Simulation summary

Crystal  Space group  Case  expt.  Theory  Remark  E_vac − EF [eV]
ordered NiGa0.5Al0.5(110) surface  Fm-3m  4.1 Å film  -  WC  -  4.71
niobium disulfide(001) surface  P4_2/mnm  8.2 Å film  -  vdW-DF-C09  -  4.63
C40 tantalum disilicide(0001) surface  -  4.4 Å film  TaSi2 (P6222): work function 4.71 eV (298 K)  DFT (LDA)  -  4.57
Ba2N  R-3m  (11-20) surface, 3.9 Å film  -  DFT-PBEsol  -  1.75
B20 PtAl  P213  (001) surface, 7.3 Å film  -  DFT-PBEsol  -  4.62
intermetallic Cu2Al3(10-11) surface  P-3m1  8.8 Å film  -  PBEsol+D3(BJ)  -  4.23
TiNbSi4 (titanium niobium silicide)  Amm2  (010) surface plane, 3.5 Å film  -  DFT-PBEsol  -  4.70
rocksalt scandium phosphide(001) surface  Fm-3m  10.6 Å film  -  BLYP  -  4.08
Bi2Te3-type indium(III) telluride  -  freestanding sheet, 2 layers  -  DFT (LDA)  -  5.40
B20 ruthenium monosilicide(001) surface  -  7.0 Å film  -  LAK  -  4.64
fluorite-type cobalt disilicide(111) surface  -  9.2 Å film  CoSi2 (Fm-3m): work function 4.4 eV (approximate mid-value of reported values)  DFT (r2SCAN)  -  5.32
Pt3Se4Te2  P3m1  freestanding sheet, 2 layers  -  rev-vdW-DF2  doubtful  5.05
D023 zirconium trialuminide(100) surface  I4/mmm  8.0 Å film  ZrAl3 (phase not stated): work function 3.31 eV (1400 K, approximate)  DFT-PBEsol  -  4.32
FeB-type YNi  Pnma  (010) surface, 4.1 Å film  -  DFT (r2SCAN)  doubtful  3.17
cubic InSc3(111) surface  -  7.7 Å film  -  DFT (LDA)  -  3.97
intermetallic WMo2(001) surface  I4/mmm  18.8 Å film  -  DFT (LDA)  -  4.22
TiAlN2 (titanium aluminum nitride)  P3m1  (11-20) surface plane, 4.7 Å film  -  DFT (LDA)  -  3.39
L12 Ni3Fe(111) surface  -  6.0 Å film  -  DFT-PBE  -  4.77
ordered Hf0.5Zr0.5As2(100) surface  Pmn2_1  7.3 Å film  -  DFT-PBEsol  -  4.52
intermetallic NiRu(101) surface  P4/mmm  17.0 Å film  -  AM05  -  4.97
face-centered cubic aluminum(110) surface  -  8.5 Å film  work function 4.28 eV (fcc, (110) face)  DFT (r2SCAN)  -  3.97
lithium iron arsenide(100) surface  P4/nmm  7.6 Å film  -  vdW-DF-C09  -  4.03
ThCr2Si2-type Pd2BaAs2(100) surface  I4/mmm  6.8 Å film  -  DFT-PBE  -  3.71
intermetallic LaIn3(111) surface  Pm-3m  8.2 Å film  -  DFT (LDA)  -  3.78
ordered TiSi0.5Ge0.5(100) surface  Pmn2_1  5.5 Å film  -  DFT (r2SCAN)  -  4.11
ordered W0.5Mo0.5N(100) surface  Pnnm  7.4 Å film  -  DFT-PBEsol  -  4.46
intermetallic CrFe2(10-10) surface  P-3m1  13.7 Å film  -  DFT (r2SCAN)  doubtful  4.39
ZrHf2CN(11-20) surface  R3m  4.9 Å film  -  DFT-PBEsol  -  3.50
ordered In0.4Ga0.6As(100) surface  C2  4.6 Å film  -  DFT-PBEsol  -  4.88
D011 nickel trialuminide(010) surface  -  7.3 Å film  -  DFT-PBEsol  -  3.74
L12-ordered PtFe3(111) surface  -  8.5 Å film  -  DFT-PBEsol  -  5.03
L10 FeNi(110) surface  -  7.0 Å film  -  DFT-PBEsol  -  4.76